First-principles data

Task: estimate the DFT (r2SCAN) result for gamma-P3N5.
Answer: bulk modulus 146 GPa
As measured, it has a bulk modulus of 116 GPa (powder, synchrotron XRD in a diamond anvil cell to 32.6 GPa).

Task: estimate the DFT (r2SCAN) result for orthorhombic Mn1 Si2 Th1 (#63).
Answer: shear modulus 73 GPa and Young's modulus 177 GPa

Q: What does r2SCAN+rVV10 give for monoclinic La2 N1 P1 Se4 (#4)?
A: The calculated band gap is 0.74 eV.

Q: What does r2SCAN+U give for orthorhombic Ca1 Fe1 O4 Sc1 (#62)?
A: The density is 4.32 g/cm³ and the energy above competing phases is 19 meV/atom.